Tl2HgHfSe4 [C2/c] | r2SCAN | V/N: 27.9 Å^3/atom
tetragonal mercury aluminum telluride HgAl2Te4 [P-42m, #111] | r2SCAN+rVV10 | energy relative to competing phases: 16 meV/atom
trigonal HInSSi [P-3m1, #164] | r2SCAN+rVV10 (remark: or more) | highest hole effective mass in any crystal direction: 50 m₀
monoclinic BaClN3 [P21/m, #11], gap: HSE06, wavelength: 589, thickness: 500 | an independent-particle absorption spectrum (r2SCAN+rVV10, shifted to HSE06's gap) | reciprocal dispersive power: 30.9
orthorhombic sodium arsenide NaAs [P212121, #19] | r2SCAN | density ρ: 3.37 g/cc | energy relative to competing phases: -23 meV/atom | cohesive energy: 2.49 eV atom⁻¹
rhombohedral CHf2N [R-3m, #166] | linear response in r2SCAN | total EPC strength: 0.46
BiPaO4 [Pmmn] | r2SCAN (remark: without LO-TO splitting) | top zone-centre optical mode: 627 1/cm
tetragonal thorium palladium hydride ThPd2H [I4/mmm, #139] | r2SCAN+rVV10 | density ρ: 11.73 g/cc | energy relative to competing phases: 106 meV/atom | cohesive energy: 5.11 eV atom⁻¹ | D(E_F): 0.46 per eV per atom
trigonal CdO6Sb2 [P-31m, #162] | HSE06 | V/N: 12.9 Å^3/atom
rhombohedral sodium iron fluoride Na3FeF6 [R3, #146] | r2SCAN+U (remark: the magnetic order is undecided) | maximum local moment m_max: 4.09 μ_B | net magnetization: 0.00 T | lowest energy among non-FM spin configurations, referenced to FM: 0.0 meV per magnetic atom
tetragonal ScNi2Al5 intermetallic [I4/mmm, #139] | r2SCAN | V/N: 14.5 Å^3/atom
tetragonal AsCuSiZr [P4/nmm, #129] | anisotropic Eliashberg theory in PBEsol | superconducting transition temperature from anisotropic Eliashberg theory: 0.0 K
trigonal sodium iridium sulfide NaIrS2 [P-3m1, #164] | r2SCAN | calculated E_g: 1.43 eV
elpasolite F6FeK2Na | r2SCAN+U | V/N: 14.3 Å^3/atom
CaNiAsH2 [P-6m2] | r2SCAN | net spin moment: 0.00 μB per atom
orthorhombic scandium rhenium carbide Sc3ReC4 [Immm, #71], spin-paired calculation | r2SCAN | E_form: -0.53 eV atom⁻¹
cubic ytterbium aluminum nitride Yb3AlN [Pm-3m, #221] | r2SCAN | calculated E_g: 0.00 eV
tetragonal RaIn2Ga2 intermetallic [I4/mmm, #139] | r2SCAN | density ρ: 7.30 g/cc | energy relative to competing phases: 5 meV/atom | cohesive energy: 2.83 eV atom⁻¹ | D(E_F): 0.18 per eV per atom
BaAg2Te2 [Pnma] | r2SCAN | optical dielectric constant calculated with r2SCAN: 9.12
tetragonal MgPd intermetallic [P4/mmm, #123] | r2SCAN | density ρ: 6.93 g/cc | energy relative to competing phases: -79 meV/atom | cohesive energy: 3.62 eV atom⁻¹ | D(E_F): 0.33 per eV per atom
orthorhombic B2F2O4Zr [Amm2, #38] | HSE06, of the electrons alone, at long wavelengths | optical birefringence: 0.287 | refraction index: 1.521
tetragonal sodium zinc gallium hydride Na2ZnGaH2 [P4mm, #99] | r2SCAN | density ρ: 2.84 g/cc | cohesive energy: 1.94 eV atom⁻¹ | D(E_F): 0.211 per eV per atom
Lu7Te [Cmcm] | r2SCAN+rVV10, from the Fermi surface | average plasma frequency: 2.06 eV
rhombohedral I2Mg2Po [R-3m, #166] | a fit to the RPA's screening (on r2SCAN's bands) | range-separation parameter: 1.17 Å⁻¹
tetragonal Ba4TlGa intermetallic [P4/mmm, #123] | r2SCAN | E_form: -0.35 eV atom⁻¹
NH4OF5 [Fmm2] | rev-vdW-DF2 | density ρ: 1.59 g/cc | energy relative to competing phases: 11 meV/atom
Li2Be2SiAs [P4mm] | r2SCAN+rVV10 | V/N: 13.9 Å^3/atom
xenotime YPO4 [I41/amd] | r2SCAN | density ρ: 4.25 g/cc | energy relative to competing phases: -193 meV/atom | cohesive energy: 6.45 eV atom⁻¹ [measured: density 4.307 g/cm³ (xenotime, 298 K)]
tetragonal LiGa2Al intermetallic [P4/mmm, #123] | r2SCAN | line resistivity at 8 nm linewidth and 300 K (square cross-section, r2SCAN): 15.4 μΩ·cm
trigonal Cl2NZr2 [P-3m1, #164] | r2SCAN | net spin moment: 0.00 μB per atom
cubic cesium indium chloride CsInCl3 [Fm-3m, #225] | HSE06 | calculated minimum direct band gap: 2.59 eV [measured: CsInCl3 (charge-ordered distorted double perovskite, I4/m): optical gap 2.9 eV (300 K, optical absorbance in diamond anvil cell)]
cubic sodium lutetium fluoride Na3LuF6 [Ia-3, #206] | r2SCAN | calculated minimum direct band gap: 6.15 eV